Compound  Space group  System  Theory  Remark  Result  lab value
orthorhombic InAlN2  Pmc21, orthorhombic  +2.4% biaxial strain parallel to (001), zero out-of-plane strain  PBE  -  total energy per atom referenced to zero strain 16.24 meV atom⁻¹; mean in-plane stress σ∥ (positive = tensile) 8.025 GPa  -
rhombohedral ZrTi4N5  R-3m, rhombohedral  -  LDA  -  DOS near EF (about ±0.2 eV) 0.393 states/eV per atom  -
Sb2SeTe2  -  sheet  LDA  -  computed band gap 0.57 eV  -
InP (indium phosphide)  -  -1% uniaxial strain parallel to [110]  PBEsol  -  total energy per atom referenced to zero strain 0.719 meV atom⁻¹; longitudinal stress in uniaxial tension (+) or compression (−) -0.893 GPa  -
titanium dioxide-II  Pbcn, orthorhombic  +0.8% uniaxial strain parallel to [001]  PBE  -  V/N 10.5 A^3/atom  unstrained TiO2 (P42/mnm): volume = 10.41 Å³/atom (diffraction)
cubic silver oxide  Pn-3m, cubic  (001) plane strained biaxially by -2.4%  PBE  -  volumetric mass density 6.920 g/cm3; avg. NN distance rNN 2.085 Å; min. Ag–1NN distance 2.085 Å; longest Ag bond length in the first coordination shell 2.085 Å; strain component in the direction normal to (001) 4.493 %  unstrained Ag2O (cubic, Pn-3m): density = 7.22 g/cm³ (298 K)
tetragonal HfRuPdSi2  I-4m2, tetragonal  -  PBEsol  -  V/N 15.1 A^3/atom  -
rhombohedral Sc6InN7  R-3m, rhombohedral  -  PBE  doubtful: it includes the strain energy of another functional's geometry  formation enthalpy -1.80 eV/atom  -
orthorhombic CrTaO4 (chromium tantalate)  Cmmm, orthorhombic  (001) plane strained biaxially by -1%  MACE-MPA-0 (machine-learned potential)  without LO-TO splitting  highest Γ-point phonon frequency 816 cm-1  -
tetragonal MgHgZn2Te4  P-4m2, tetragonal  -0.75% uniaxial strain parallel to [100]  PBEsol  -  conduction-band effective mass 0.06 m₀  -
orthorhombic MnFePdNi  Pmm2, orthorhombic  -  r2SCAN  -  magnetization M 1.97 μB per atom  -
trigonal ZrTe2 (zirconium ditelluride)  P-3m1, trigonal  (0001) plane strained biaxially by +2%  r2SCAN+rVV10  -  DOS near EF (about ±0.2 eV) 0.245 states/eV per atom; average vF 4.642 10⁵ m/s  -
cubic SnO (tin monoxide)  Fm-3m, cubic  -  PBEsol  -  volumetric mass density 6.992 g/cm3; avg. NN distance rNN 2.520 Å; cell parameter a 5.039 Å; mean Sn-site bond distance (CN = 6) 2.520 Å  SnO (P4/nmm): density = 6.45 g/cm³ (given as specific gravity)
hexagonal TaNbN2  P-6m2, hexagonal  -  PBEsol  -  cell parameter a 2.952 Å; lattice constant c 5.536 Å; volumetric mass density 12.00 g/cm3; avg. NN distance rNN 2.194 Å; min. N–1NN distance 2.192 Å; longest N bond length in the first coordination shell 2.199 Å  -
rhombohedral Zn2SeTe  R3m, rhombohedral  -  HSE06@PBE  -  computed band gap 1.35 eV  ZnSe0.5Te0.5 (alloy, F-43m): band gap = 2.12 eV
trigonal WSSe  P-3m1, trigonal  +1% uniaxial strain parallel to [11-20]  PBE+D3(BJ)  -  V/N 18.7 A^3/atom  -
tetragonal BiOI  P4/nmm  -  LDA  -  V/N 23.8 A^3/atom  volume = 24.34 Å³/atom (295 K, diffraction)
orthorhombic GeSiO4  Pmn21, orthorhombic  -  rigid-ion Morse (force field)  -  V/N 8.9 A^3/atom  -
palmierite-type Sr3P2O8  -  -  PBE0@PBE  -  computed direct gap Eg,dir 8.395 eV  -
LaPb2NbO6  Amm2  -  PBE  -  longest O bond length in the first coordination shell 2.760 Å  -
rhombohedral InGa2AlAs4  R3m, rhombohedral  -  r2SCAN+D3(BJ)  -  computed direct gap Eg,dir 0.761 eV  -
Sc4COCl4  -  sheet, under an in-plane biaxial strain of +0.75%  PBEsol  -  WF 4.35 eV  -
Ge2Au2Te5  P-3m1  on the lattice of Ge2Sb2Te5  HSEsol  -  computed band gap 0.00 eV  -
BaCaZr2O6  P4/mmm  at 4 GPa  RPBE  -  computed band gap 3.24 eV  -
orthorhombic FeZn3C4  Immm, orthorhombic  pressure: 8 GPa  PBEsol  -  V/N 9.4 A^3/atom  -
delafossite copper tantalum nitride  -  -  mBJ  -  computed band gap 0.86 eV  optical gap = 1.5 eV (powder, diffuse reflectance)
tetragonal BaSrZr2O6  P4/mmm, tetragonal  -  PBE  doubtful: it includes the strain energy of another functional's geometry  energy per atom referenced to the Amm2 atomic arrangement 2.236 meV atom⁻¹  -
rhombohedral Ga2S3 (gallium(III) sulfide)  R-3c, rhombohedral  -  PBEsol  -  volumetric mass density 4.362 g/cm3; cell parameter a 6.124 Å; lattice constant c 16.57 Å; mean Ga-site bond distance (CN = 6) 2.455 Å  Ga2S3 (Cc): density = 3.65 g/cm³ (298 K)
rhombohedral CdZnTe2  R3m, rhombohedral  -  Stillinger-Weber (force field)  -  V/N 31.0 A^3/atom  -
Li2TaNbS6  R3  +1% biaxial strain in the (0001) plane  PBE  -  hole effective mass mh* harmonically averaged over directions 0.760 m₀; total energy per atom referenced to zero strain 1.021 meV atom⁻¹; mean in-plane stress σ∥ (positive = tensile) 0.914 GPa  -
Ta3Al  Pm-3n  -  rVV10  -  formation enthalpy -0.10 eV/atom  Ta3Al (phase not stated): formation enthalpy = -37.2 kJ/mol (298 K, Knudsen effusion mass spectrometry)
Y2InGaSe6  P-6m2  -  PET-OMat-S (machine-learned potential)  -  V/N 28.2 A^3/atom  -